Calculated properties

Q: What does MACE-MPA-0 (machine-learned potential) give for trigonal Sc2InN3 (P-3m1, No. 164)?
A: The elastic constant C44 is 89.11 GPa, the Poisson's ratio (Hill average) is 0.244, the longitudinal speed of sound in a polycrystal is 7.486 km/s, the transverse speed of sound in a polycrystal is 4.354 km/s and the elastic Debye temperature is 628.1 K.

Q: What does SevenNet-l3i5 (machine-learned potential) give for rhombohedral Ca4ZrO6 (R-3c, No. 167)?
A: The elastic constant C44 is 42.88 GPa, the Poisson's ratio (Hill average) is 0.303, the longitudinal speed of sound in a polycrystal is 6.093 km/s, the transverse speed of sound in a polycrystal is 3.236 km/s and the elastic Debye temperature is 444.5 K.

Task: estimate the PBE result for cinnabar-type CdTe (P3221).
Answer: elastic constant C44 16.61 GPa, Poisson's ratio (Hill average) 0.325, longitudinal speed of sound in a polycrystal 3.106 km/s, transverse speed of sound in a polycrystal 1.582 km/s and elastic Debye temperature 165.8 K
In the lab, CdTe (F-43m) shows a Poisson's ratio of 0.4 and a Debye temperature of 160 K (calorimetric, limit T to 0 K). In the lab, CdTe (zincblende, F-43m) shows a longitudinal speed of sound of 3.4 km/s (300 K) and a transverse speed of sound of 1.7 km/s (300 K).

Task: estimate the SevenNet-l3i5 (machine-learned potential) result for rhombohedral AlBAs2 (R3m, No. 160) (lattice parameters set to AlBP2 values).
Answer: elastic constant C44 23.66 GPa, Poisson's ratio (Hill average) 0.385, longitudinal speed of sound in a polycrystal 5.632 km/s, transverse speed of sound in a polycrystal 2.434 km/s and elastic Debye temperature 328.0 K

Task: estimate the SevenNet-l3i5 (machine-learned potential) result for trigonal LiAuB2C2 (P-3m1, No. 164).
Answer: elastic constant C44 4.28 GPa and Poisson's ratio (Hill average) 0.310

Task: estimate the PET-MAD-S 1.6 (machine-learned potential) result for trigonal InGa2P3 (P3m1, No. 156) (lattice parameters set to InGa2As3 values).
Answer: elastic constant C44 34.90 GPa, Poisson's ratio (Hill average) 0.168, longitudinal speed of sound in a polycrystal 4.955 km/s, transverse speed of sound in a polycrystal 3.129 km/s and elastic Debye temperature 352.0 K

Q: What does PET-OMat-S (machine-learned potential) give for ZrSn3Se8 (R-3m)?
A: The elastic constant C44 is 18.35 GPa.

Q: What does SevenNet-0 (machine-learned potential) give for Sc4CdPb (P-6m2)?
A: The elastic constant C44 is 8.46 GPa.

Task: estimate the r2SCAN result for tetragonal NbAs (I4_1md, No. 109) (lattice parameters set to NbP values).
Answer: elastic constant C44 100.3 GPa, Poisson's ratio (Hill average) 0.307, longitudinal speed of sound in a polycrystal 6.815 km/s, transverse speed of sound in a polycrystal 3.597 km/s and elastic Debye temperature 475.4 K
Experimentally, unstrained NbAs (Weyl semimetal phase, I41md) has a Debye temperature of 450 K (single crystal, calorimetric, thermal relaxation calorimetry).

Q: What does PET-MAD-S 1.6 (machine-learned potential) give for Ta3Nb2Ru5 (P4/mmm) (remark: doubtful: it relaxed to a cell whose proportions differ from the given one's by over 8%)?
A: The elastic constant C44 is 65.20 GPa, the Poisson's ratio (Hill average) is 0.418, the longitudinal speed of sound in a polycrystal is 4.380 km/s, the transverse speed of sound in a polycrystal is 1.643 km/s and the elastic Debye temperature is 221.4 K.

Task: estimate the PET-OMAD-S (machine-learned potential) result for trigonal ZrMo3C2N2 (P-3m1, No. 164).
Answer: elastic constant C44 184.6 GPa, Poisson's ratio (Hill average) 0.270, longitudinal speed of sound in a polycrystal 7.808 km/s, transverse speed of sound in a polycrystal 4.381 km/s and elastic Debye temperature 659.3 K

Q: What does SevenNet-l3i5+D3(BJ) (machine-learned potential) give for trigonal ordered In0.5Ga0.5N (P3m1, No. 156)?
A: The elastic constant C44 is 54.02 GPa, the Poisson's ratio (Hill average) is 0.310, the Vickers hardness (empirical estimate) is 9.599 GPa, the longitudinal speed of sound in a polycrystal is 5.961 km/s, the transverse speed of sound in a polycrystal is 3.129 km/s and the elastic Debye temperature is 436.6 K.

Task: estimate the PET-OMat-S+D3(BJ) (machine-learned potential) result for trigonal Bi3TeSe2 (P-3m1, No. 164).
Answer: elastic constant C44 27.11 GPa

Q: What does PBE give for cubic AuLiZn2 (Fm-3m, No. 225) (lattice parameters set to AuScZn2 values)?
A: The elastic constant C44 is 45.02 GPa and the Poisson's ratio (Hill average) is 0.337.

Q: What does PET-OMat-S (machine-learned potential) give for Hf4AlN3 (P63/mmc)?
A: The elastic constant C44 is 127.1 GPa.

Task: estimate the MACE-MPA-0 (machine-learned potential) result for rhombohedral ordered Ga0.4Al0.6As0.6Sb0.4 (R3m, No. 160).
Answer: elastic constant C44 24.79 GPa

Q: What does rigid-ion Morse (force field) give for rhombohedral ordered Mg0.5Zn0.5SnO3 (R3, No. 146)?
A: The elastic constant C44 is 47.19 GPa, the Poisson's ratio (Hill average) is 0.312, the longitudinal speed of sound in a polycrystal is 6.159 km/s, the transverse speed of sound in a polycrystal is 3.222 km/s and the elastic Debye temperature is 477.6 K.

Q: What does rigid-ion Morse (force field) give for ilmenite MgSnO3?
A: The elastic constant C44 is 53.96 GPa.

Q: What does PBEsol give for tetragonal Sc5InN6 (P4/mmm, No. 123)?
A: The elastic constant C44 is 149.7 GPa, the Poisson's ratio (Hill average) is 0.212, the longitudinal speed of sound in a polycrystal is 8.848 km/s, the transverse speed of sound in a polycrystal is 5.347 km/s and the elastic Debye temperature is 780.9 K.

Task: estimate the PET-OMat-S (machine-learned potential) result for rhombohedral Sr3Mn2O8 (R-3m, No. 166).
Answer: elastic constant C44 28.75 GPa, Poisson's ratio (Hill average) 0.319, longitudinal speed of sound in a polycrystal 5.195 km/s, transverse speed of sound in a polycrystal 2.678 km/s and elastic Debye temperature 368.3 K

Q: What does PET-MAD-S 1.6 (machine-learned potential) give for tetragonal La2Pd3IrSi4 (P4mm, No. 99)?
A: The elastic constant C44 is 54.31 GPa, the Poisson's ratio (Hill average) is 0.337, the longitudinal speed of sound in a polycrystal is 4.579 km/s, the transverse speed of sound in a polycrystal is 2.269 km/s and the elastic Debye temperature is 288.4 K.

Task: estimate the MACE-MPA-0 (machine-learned potential) result for tetragonal Ce2CuS4 (I4/mmm, No. 139).
Answer: elastic constant C44 9.41 GPa

Q: What does PET-MAD-S 1.6 (machine-learned potential) give for trigonal Al3P2As (P3m1, No. 156)?
A: The elastic constant C44 is 39.37 GPa.

Q: What does rigid-ion Morse (force field) give for SrCaSn2O6 (P4/mmm)?
A: The elastic constant C44 is 83.08 GPa, the Poisson's ratio (Hill average) is 0.254, the longitudinal speed of sound in a polycrystal is 6.953 km/s, the transverse speed of sound in a polycrystal is 3.994 km/s and the elastic Debye temperature is 558.8 K.